{"compound": "AgAlS2", "space_group": "No. 156", "system": "[1-100], [0001] shear strain component = +3%", "method": "LDA", "calculated Eg [eV]": 1.66, "observed": "unstrained AgAlS2 (I-42d): band gap 3.19 eV (single crystal, 300 K, thermoreflectance)"}
{"compound": "SrInVF6", "space_group": "P312", "system": "on the lattice of CaInVF6", "method": "r2SCAN", "calculated Eg [eV]": 0.94}
{"compound": "BaSrGe2Se4", "space_group": "P2/m", "method": "PBEsol", "calculated Eg [eV]": 1.08}
{"compound": "CsAu", "space_group": "No. 221", "system": "P = 2 GPa", "method": "WC", "calculated Eg [eV]": 0.67, "observed": "CsAu (Pm-3m) at ambient pressure: band gap 2.5 eV"}
{"compound": "Cd2ZnHgTe4", "space_group": "No. 25", "method": "r2SCAN", "calculated Eg [eV]": 0.74}
{"compound": "CuAu2AgIn2", "space_group": "R3m", "method": "r2SCAN+rVV10", "calculated Eg [eV]": 0.00}
{"compound": "Ba4PbSeI2", "space_group": "No. 10", "method": "WC", "calculated Eg [eV]": 0.00}
{"compound": "C18H14O2Se2", "space_group": "P-1", "system": "-0.75% biaxial strain in the (010) plane", "method": "evGW0@r2SCAN", "calculated Eg [eV]": 2.01}